At the PET-OMat-S (machine-learned potential) level, AuLiBa2As2 in #187 (remark: without LO-TO splitting) shows a highest phonon wavenumber at q = 0 (without LO–TO splitting) of 327 cm^-1.
According to PET-OMAD-S+D3(BJ) (machine-learned potential), RbMgCl3 in Pm-3m (+0.5% biaxial strain in the (110) plane) has a volume of 23.8 Å³ per atom. Measurements on unstrained RbMgCl3 (P63/mmc) find a volume of 25.54 Å³/atom (diffraction).
At the r2SCAN+D3(BJ) level, Sb4Se3 in Pnma (at 2 GPa) shows a volume of 29.1 Å³ per atom.
According to hybrid DFT (HSE06), Sn3Ba2O8 in #12 (under biaxial strain of +1.5% in the (001) plane) (remark: without LO-TO splitting) has a highest phonon wavenumber at q = 0 (without LO–TO splitting) of 627 cm^-1.
According to SevenNet-l3i5+D3(BJ) (machine-learned potential), HfZrSnS6 in Cm has a volume of 22.0 Å³ per atom.
According to TASK, SnGe3O4 in #1 (under biaxial strain of +0.75% in the (001) plane) has a theoretical bandgap energy of 2.68 eV.
According to DFT (r2SCAN), Hg2Zn3S2Te3 in R3m (+4.5% shear strain between [1-100] and [11-20]) (remark: without LO-TO splitting) has a highest phonon wavenumber at q = 0 (without LO–TO splitting) of 309 cm^-1.
According to DFT-PBEsol, LaAgCdAs2 in P3m1 has a ΘD (elastic) of 230.2 K.
At the optB88-vdW level, La3CdO in #221 (+2% strain along the [110] axis, no transverse cell relaxation) (remark: doubtful) shows a density of states within about 0.2 eV of the Fermi energy of 0.698 states/eV per atom.
According to SCAN, SrGe2I6 in #12 has a theoretical bandgap energy of 2.44 eV.
According to DFT (r2SCAN), antifluorite Mg2Si (under biaxial strain of +2% in the (111) plane) has a theoretical lowest direct bandgap of 2.151 eV. In experiments on unstrained Mg2Si (Fm-3m), the smallest direct gap is 2.17 eV (roughly, at 77 K, by reflectivity).
At the hybrid DFT (HSE06) level, Cd2Zn2CaBa in #164 shows a lowest optical-branch frequency at the BZ center (negative for an imaginary mode) of 56.16 cm^-1.
According to PBEsol+SOC, Cu2CoSrO4 in #123 has a density of states within about 0.4 eV of the Fermi energy of 0.534 states/eV per atom, a largest on-site spin moment of 1.317 μB and a maximum absolute site-resolved orbital moment m_orb of 0.146 μB.
According to WC, Cu2InGaS4 in I-4 has a volume of 19.9 Å³ per atom.
At the r2SCAN+rVV10 level, BSe in P63mc shows a volume of 14.7 Å³ per atom.
At the SevenNet-0+D3(BJ) (machine-learned potential) level, Cs2Ca2AsSb in P4mm shows a volume of 39.1 Å³ per atom.
According to DFT-PBEsol, ScCsO2 in #166 has a lowest optical-branch frequency at the BZ center (negative for an imaginary mode) of 68.53 cm^-1, an ε∞ (isotropic average) of 4.620, a lattice thermal conductivity (κxx + κyy + κzz)/3 at 300 K of 5.511 W m⁻¹ K⁻¹, an in-plane (⊥ c) lattice thermal conductivity at 300 K of 6.232 W m⁻¹ K⁻¹, a κph ∥ c at 300 K of 4.068 W m⁻¹ K⁻¹ and a Tr(κL)/3 at 300 K with zero isotopic mass variance of 5.511 W m⁻¹ K⁻¹.
According to SevenNet-l3i5+D3(BJ) (machine-learned potential), RhAuF4 in #65 (remark: doubtful: it relaxed to a cell whose proportions differ from the given one's by over 8%) has a volume of 16.3 Å³ per atom.
At the HSE12s+SOC level, TaLa2NaO6 in #14 (under biaxial strain of -0.8% in the (010) plane) shows a theoretical lowest direct bandgap of 6.156 eV, an energy relative to the unstrained structure of 0.955 meV atom⁻¹ and an average of the two in-plane principal stresses (tension taken as positive) of -1.415 GPa.
At the hybrid DFT (HSE06) level, Zr4GeSi in I422 shows a volume of 19.6 Å³ per atom.
At the hybrid DFT (HSE06) level, Mg3GeN3 in R-3 shows a volume of 13.3 Å³ per atom.
At the GFN1-xTB (tight binding) level, rhombohedral Bi2Te3 (-2.4% uniaxial strain parallel to [1-100]) shows an energy relative to the unstrained structure of 1.470 meV atom⁻¹ and a uniaxial stress (+ tensile, − compressive) of -0.623 GPa.
At the hybrid DFT (HSE06) level, chi-Co3W (under biaxial strain of -1% in the (0001) plane) shows a density of states within about 0.2 eV of the Fermi energy of 0.220 states/eV per atom, a degree of spin polarisation around EF of -23.92 % and a largest on-site spin moment of 1.165 μB.
According to DFT-PBEsol, MgSeO4 in #82 (under biaxial strain of -1.5% in the (001) plane) (remark: without LO-TO splitting) has a highest phonon wavenumber at q = 0 (without LO–TO splitting) of 884 cm^-1.